cubic CoPt [Pm$\bar{3}$m] | PET-OMat-S (machine-learned potential) (remark: without LO-TO splitting) | maximum zone-center phonon frequency (no LO-TO splitting): 187 1/cm
4H-SiC, +1.5% biaxial strain in the (0001) plane | PBEsol (remark: without LO-TO splitting) | maximum zone-center phonon frequency (no LO-TO splitting): 892 1/cm; vs lab value: unstrained SiC (3-layer polytype, F-43m): highest zone-centre phonon 795 cm⁻¹ (Raman)
cubic CoTi [Pm$\bar{3}$m], on the lattice of CoAl | PBEsol (remark: without LO-TO splitting) | maximum zone-center phonon frequency (no LO-TO splitting): 285 1/cm
tetragonal WGeSi [I4mm] | PBE (remark: without LO-TO splitting) | maximum zone-center phonon frequency (no LO-TO splitting): 356 1/cm
trigonal ordered CdSe$_{0.5}$Te$_{0.5}$ [P3m1] | PET-MAD-S 1.6 (machine-learned potential) (remark: without LO-TO splitting) | maximum zone-center phonon frequency (no LO-TO splitting): 169 1/cm
HgZn3S4 [P-4m2], -2.4% biaxial strain in the (001) plane | PBEsol (remark: without LO-TO splitting) | maximum zone-center phonon frequency (no LO-TO splitting): 333 1/cm
Sc3Ga2N5 [I4/mmm] | PBE (remark: without LO-TO splitting) | maximum zone-center phonon frequency (no LO-TO splitting): 674 1/cm
orthorhombic GaBAsSb [Pmm2] | PET-OMat-S (machine-learned potential) (remark: without LO-TO splitting) | maximum zone-center phonon frequency (no LO-TO splitting): 534 1/cm
Zn5Se2Te3 [I-4m2] | PET-OMat-S+D3(BJ) (machine-learned potential) (remark: without LO-TO splitting) | maximum zone-center phonon frequency (no LO-TO splitting): 222 1/cm
hexagonal BN [P$\bar{6}$m2] | LDA (remark: without LO-TO splitting) | maximum zone-center phonon frequency (no LO-TO splitting): 1419 1/cm; vs lab value: BN (hexagonal, AA' stacking, P63/mmc): highest zone-centre phonon 1367 cm⁻¹ (infrared spectroscopy)
monoclinic Ti$_3$PtSi$_4$ [Pm] | MACE-MPA-0 (machine-learned potential) (remark: without LO-TO splitting) | maximum zone-center phonon frequency (no LO-TO splitting): 357 1/cm
tetragonal ordered GeS$_{0.25}$Se$_{0.75}$ [P4/mmm] | PBEsol (remark: without LO-TO splitting) | maximum zone-center phonon frequency (no LO-TO splitting): 193 1/cm
rock-salt AgCl, +2.4% biaxial strain in the (111) plane, other dimensions held | GFN1-xTB (tight binding) (remark: without LO-TO splitting) | maximum zone-center phonon frequency (no LO-TO splitting): 100 1/cm; vs lab value: unstrained AgCl (Fm-3m): highest zone-centre phonon 105 cm⁻¹ (290 K, far-infrared reflection)
trigonal Al$_2$Cu [P$\bar{3}$m1], +1.5% uniaxial strain along [1-100], other dimensions held | PBEsol (remark: without LO-TO splitting) | maximum zone-center phonon frequency (no LO-TO splitting): 340 1/cm
trigonal HfSSe [P3m1], +2% biaxial strain in the (0001) plane, other dimensions held | PBE+D3(BJ) (remark: without LO-TO splitting) | maximum zone-center phonon frequency (no LO-TO splitting): 291 1/cm
cubic CdS [F$\bar{4}$3m], at 8 GPa | PBE (remark: without LO-TO splitting) | maximum zone-center phonon frequency (no LO-TO splitting): 266 1/cm; vs lab value: CdS (F-43m): highest zone-centre phonon 246 cm⁻¹ (film, 4.1 nm, 100 K, in situ resonant Raman)